PdSn₄ in Ccce, #68 by PBEsol => energy of formation -0.30 eV/atom; vs measured: formation enthalpy = -135 kJ/mol
aluminium antimonide (AlSb) by PBEsol (remark: doubtful: it includes the strain energy of another functional's geometry) => energy of formation -0.12 eV/atom; vs measured: formation enthalpy = -50.4 kJ/mol (zincblende, 298.15 K)
LiCd in R-3m by MACE-MPA-0 (machine-learned potential) => energy of formation -0.17 eV/atom
scandium orthoaluminate (ScAlO₃) in R3c, #161 by LAK (remark: doubtful: it includes the strain energy of another functional's geometry) => energy of formation -3.56 eV/atom
niobium diarsenide (NbAs₂) in C2/m, #12 by PET-OMat-S+D3(BJ) (machine-learned potential) => energy of formation -0.52 eV/atom
Si₃H in P3̄m1, #164 by WC (remark: doubtful: it includes the strain energy of another functional's geometry) => energy of formation 0.02 eV/atom
TaV₂Mn₃Sn₂ in Amm2, #38 by PBEsol => energy of formation 0.03 eV/atom
InGaO3 in R3c by PBE (remark: doubtful: it includes the strain energy of another functional's geometry) => energy of formation -1.64 eV/atom
Zr₃CuPd₃Si₂ in P6̄2m, #189 by SevenNet-l3i5 (machine-learned potential) => energy of formation -0.82 eV/atom
Na₃BN₂ in P2₁/c, #14 by PBE+D3(BJ) (remark: doubtful: it includes the strain energy of another functional's geometry) => energy of formation -0.59 eV/atom
Sr₄H₃F₅ in P4̄3m, #215 by PET-MAD-S 1.6 (machine-learned potential) => energy of formation -2.92 eV/atom
Ni₂CuSn in Cmcm, #63 by MACE-MPA-0 (machine-learned potential) => energy of formation -0.13 eV/atom
Ir₂Pd₃ in Immm, #71 by PBEsol => energy of formation 0.14 eV/atom
β-Ge3N4 in P63/m by PBE+D3(BJ) (remark: doubtful: it includes the strain energy of another functional's geometry) => energy of formation -0.08 eV/atom; vs measured: Ge3N4 (phase not stated): formation enthalpy = -63 kJ/mol
ordered Sc₀.₄In₀.₄Al₀.₂N in C2/m, #12 by MACE-MPA-0 (machine-learned potential) => energy of formation -0.85 eV/atom
TiPt₂TeSSe₄, two-dimensional (2D) nanosheet by PET-OMat-S (machine-learned potential) => energy of formation -0.54 eV/atom